Computed values

Q: What does PBE give for hexagonal Ag2CuSn (P-6m2, no. 187)?
A: The DOS within ~0.2 eV of E_F is 0.327 states/eV per atom.

Q: What does PBE give for rhombohedral AlCu (R-3m, no. 166) (on the lattice of NiCu)?
A: The DOS within ~0.2 eV of E_F is 0.306 states/eV per atom and the Fermi velocity averaged over the Fermi surface is 7.156 10⁵ m/s.

Task: estimate the WC result for rhombohedral NiPt2RuSi2 (R-3m, no. 166).
Answer: DOS within ~0.2 eV of E_F 0.893 states/eV per atom

Q: What does revPBE give for tetragonal NiRuSi2Zr (I-4m2, no. 119)?
A: The DOS within ~0.2 eV of E_F is 0.493 states/eV per atom.

Q: What does PBEsol give for tetragonal Ge2LaMn2 (I4/mmm, no. 139) (-3% biaxial strain in the (001) plane)?
A: The DOS within ~0.2 eV of E_F is 0.646 states/eV per atom, the DOS spin polarization near E_F is -26.35 % and the max. atomic spin moment m_s is 2.197 μB.
Measurements on unstrained Ge2LaMn2 (ThCr2Si2-type tetragonal, I4/mmm) find an ordered moment of 3.13 μB (for Mn, 28 K, powder neutron diffraction).

Q: What does PBE give for CuAu-I-type MnPd (remark: not the ground state)?
A: The DOS within ~0.2 eV of E_F is 0.378 states/eV per atom, the Fermi velocity averaged over the Fermi surface is 6.298 10⁵ m/s, the DOS spin polarization near E_F is -33.00 % and the max. atomic spin moment m_s is 4.222 μB.
In experiments on MnPd (CuAuI type, P4/mmm), the ordered moment is 4.4 μB (for Mn, 298 K, neutron diffraction).

Q: What does PBEsol give for CoZnTe2 (R3m) (+3% uniaxial strain along [1-100], other dimensions held)?
A: The DOS within ~0.2 eV of E_F is 0.677 states/eV per atom, the Fermi velocity averaged over the Fermi surface is 3.296 10⁵ m/s, the DOS spin polarization near E_F is -13.47 %, the max. atomic spin moment m_s is 1.401 μB, the total energy per atom referenced to zero strain is 5.020 meV/atom and the uniaxial normal stress (compression negative) is 2.405 GPa.

Task: estimate the PBE result for an atomically thin sheet of MoReS2Se2 (-1.6% biaxial strain in its plane).
Answer: DOS within ~0.2 eV of E_F 0.463 states/eV per atom, total energy per atom referenced to zero strain 5.287 meV/atom and mean in-plane stress (σ_xx + σ_yy)/2 (negative in compression) -1.834 N/m

Task: estimate the PBE+U result for orthorhombic BaCoNiO5Sr (Pmmm, no. 47) (at 2 GPa) (remark: doubtful: the run may have ended in a false, metastable or unconverged electronic or spin state).
Answer: DOS within ~0.2 eV of E_F 0.460 states/eV per atom, DOS spin polarization near E_F -86.44 % and max. atomic spin moment m_s 3.142 μB

Q: What does PBE+D3(BJ) give for cubic ClKSe4 (F-43m, no. 216) (at 4.5 GPa)?
A: The DOS within ~0.2 eV of E_F is 0.978 states/eV per atom.

Q: What does LDA give for trigonal AgAu3In (P3m1, no. 156)?
A: The DOS within ~0.2 eV of E_F is 0.322 states/eV per atom, the Hill shear modulus is 12.37 GPa, the polycrystalline Young's modulus (Hill) is 35.96 GPa, the c11 is 149.1 GPa, the c12 is 134.4 GPa and the c13 is 97.57 GPa.

Q: What does PBEsol give for δ′-NbN (P63/mmc)?
A: The DOS within ~0.2 eV of E_F is 0.201 states/eV per atom and the Fermi velocity averaged over the Fermi surface is 4.761 10⁵ m/s.

Q: What does PBE+D2 give for FeRu (P4/mmm) (-0.5% uniaxial strain along [100]) (remark: doubtful)?
A: The DOS within ~0.2 eV of E_F is 1.336 states/eV per atom, the Fermi velocity averaged over the Fermi surface is 4.474 10⁵ m/s, the total energy per atom referenced to zero strain is 0.475 meV/atom and the uniaxial normal stress (compression negative) is -2.529 GPa.

Q: What does WC give for TaTiCrC (P-3m1) (on the lattice of TaVCrC)?
A: The DOS within ~0.2 eV of E_F is 0.845 states/eV per atom.

Task: estimate the RPBE result for TaMoZr2Si4 (Pmmm) (at 2.5 GPa).
Answer: DOS within ~0.2 eV of E_F 0.646 states/eV per atom

Task: estimate the PBEsol result for tetragonal La2O6ScTi (P4/mmm, no. 123) (on the lattice of La2TiFeO6).
Answer: DOS within ~0.2 eV of E_F 0.337 states/eV per atom